First-principles data

## vacancy-ordered double perovskite Cs2PtI6
HSE results
calculated band gap E_g: 1.3 eV
experiment: band gap 1.3 eV (powder, experimental gap)

## Ti2CGe MAX phase (P63/mmc), at 9 GPa
vdW-DF-cx results
calculated band gap E_g: 0.0 eV
experiment: Ti2CGe (P63/mmc) at ambient pressure: band gap 0 eV (a metal, no gap)

## ordered Ga0.5Al0.5N (P4/mmm, No. 123), (001) plane strained biaxially by -2.4%
HSE06@PBE results
calculated band gap E_g: 2.4 eV

## CaMg2Sb2 (C2/m, No. 12)
revTPSS results
calculated band gap E_g: 0.8 eV

## hexagonal LiO (P6_3/mmc, No. 194)
HSEsol results
calculated band gap E_g: 4.3 eV
experiment: optical gap 3.0 eV (powder, 295 K, UV/Vis diffuse reflectance)

## zinc blende ZnSe, ε_biax = +2% in the (001) plane, all other strains zero
HSE06@PBE results
calculated band gap E_g: 2.1 eV
experiment: ZnSe (F-43m): band gap 2.7 eV (p-type)

## B2 MgAg
PBE+D4 results
calculated band gap E_g: 0.0 eV
experiment: band gap 0 eV (metallic, no gap)

## bromellite (BeO)
GW (G₀W₀@PBEsol) results
calculated band gap E_g: 10.4 eV
experiment: band gap 10.6 eV

## rock salt CaTe (Fm-3m, No. 225), at a pressure of 8 GPa
GW (G₀W₀@PBE) results
calculated band gap E_g: 2.1 eV
experiment: CaTe (Fm-3m) at ambient pressure: optical gap 4.1 eV

## antifluorite Li2S (Fm-3m)
PBE+D2 results
calculated band gap E_g: 3.4 eV

## wurtzite AlN (P6_3mc, No. 186)
GW (G₀W₀@PBE) results
calculated band gap E_g: 5.8 eV
experiment: band gap 6.2 eV (adamantine, 300 K)

## Cd2SSe (P3m1)
HSE03 results
calculated band gap E_g: 1.6 eV

## ScGaAlN3 (P3m1, No. 156)
PBE0 results
calculated band gap E_g: 3.3 eV

## zinc blende InP, ε_[111] = -1.5%, uniaxial
HSE results
calculated band gap E_g: 1.3 eV
experiment: unstrained InP (zincblende, F-43m): band gap 1.34 eV (300 K, direct)

## Pb2MgSe2Te (I4/mmm, No. 139)
SCAN results
calculated band gap E_g: 0.6 eV

## zinc blende CdTe (F-43m, No. 216), at a pressure of 2 GPa
HSE results
calculated band gap E_g: 1.7 eV
experiment: CdTe (β, F-43m) at ambient pressure: band gap 1.44 eV (300 K)